Computed values

With r2SCAN, we obtain for Na2ZnSiSe4 (space group I-42m) an E_f of -0.94 eV per atom. With r2SCAN, we obtain for K₇GaAs₂ (space group C2/m) a mass density of 1.53 g/cm^3, a cohesive energy per atom of 1.80 eV per atom and a density of states at the Fermi energy of 0.342 per eV per atom. Calculations on rhombohedral LaAlO₃ with HSE06 yield a theoretical direct band gap of 5.37 eV. As measured, it has a band gap of 5.6 eV (perovskite). With HSE06, we obtain for CaMgS₂ (space group R-3m) (temperature: 300) a component of the lattice thermal conductivity tensor along c at 300 K (DFT-HSE06, BTE) of 9.42 W m⁻¹ K⁻¹. Calculations on the (110) surface of MnBeB3 (space group P2/m) (no spin) with PBEsol yield a WF of 5.06 eV. With r2SCAN, we obtain for the (001) surface of SrWMoO7 (space group P21/c) a surface energy per unit area of 0.26 J m⁻². With Boltzmann equation in PET-MAD, on a structure that the potential relaxed and DFT didn't, we obtain for Ag4PbNiO6 (space group P3) (temperature: 300) a directionally averaged lattice contribution to the thermal conductivity at 300 K (MLFF + BTE) of 1.49 W m⁻¹ K⁻¹, a MLIP-BTE lattice thermal conductivity κ_L in the best-conducting direction at 300 K of 2.08 W m⁻¹ K⁻¹, a lattice contribution to the thermal conductivity at 300 K, minimized over direction (Boltzmann equation, ML interatomic potential) of 1.19 W m⁻¹ K⁻¹, a max-to-min anisotropy ratio of the phonon thermal conductivity at 300 K from BTE calculations with a machine-learned force field of 1.75, a direction-averaged LTC in the isotopically pure limit at 300 K (MLP-based phonon BTE) of 1.49 W m⁻¹ K⁻¹ and an average phonon linewidth-to-frequency ratio at 300 K from the Boltzmann transport equation with a machine-learned interatomic potential of 4.09 %. Calculations on half-Heusler ZrCoSb (space group F-43m) with r²SCAN, quasi-harmonic to first order yield a r²SCAN orientation-averaged coefficient of linear thermal expansion at 300 K of 7.8 10⁻⁶/K, a linear thermal expansivity α averaged from 300 K to 1000 K using the r2SCAN meta-GGA of 8.2 10⁻⁶/K, a thermodynamic Gruneisen parameter γ_th at T = 300 K from the r2SCAN meta-GGA of 1.62 and an α_V B_T (300 K, r²SCAN) of 3.36 MPa/K. Measurements on it find a linear thermal expansion coefficient of 7.5 10⁻⁶/K (powder, 300 to 1073 K, high-temperature XRD in He). Calculations on TiSi₃₉C₄₀ (space group Cm) with HSE06 yield a mass density of 3.26 g/cm^3 and an E_compound − E_competing phases of 30 meV atom⁻¹. Calculations on PN₃H₆F₂ (space group R32) with r²SCAN+rVV10 yield an atomic volume of 9.0 Å³/atom. Calculations on Ca₃InO₄ (space group Pm-3m) with r2SCAN yield a net magnetic moment μ of 0.00 μB per atom. Calculations on CsTi₂SbO₆ (space group P-3) with r2SCAN yield an E_f of -2.64 eV per atom. With r²SCAN+U, we obtain for V₂O₅ (space group P2₁/c) a bulk modulus K of 33 GPa. In the lab, V2O5 (Pmmn) shows a bulk modulus of 50 GPa. Calculations on PtTe₅ (space group P-3m1) with r²SCAN+rVV10 yield a mass density of 8.07 g/cm^3, an E_compound − E_competing phases of 58 meV atom⁻¹, a cohesive energy per atom of 3.26 eV per atom and a density of states at the Fermi energy of 0.23 per eV per atom. Calculations on Sr2Mg2Sb3 (space group C2/m) with perturbation theory (r²SCAN) yield a clamped-ion permittivity ε_∞ used for AMSET transport calculations of 9.7. Calculations on the (010) Co₃Si₂P₄ surface (space group P2₁/c) with r2SCAN yield a WF of 4.83 eV.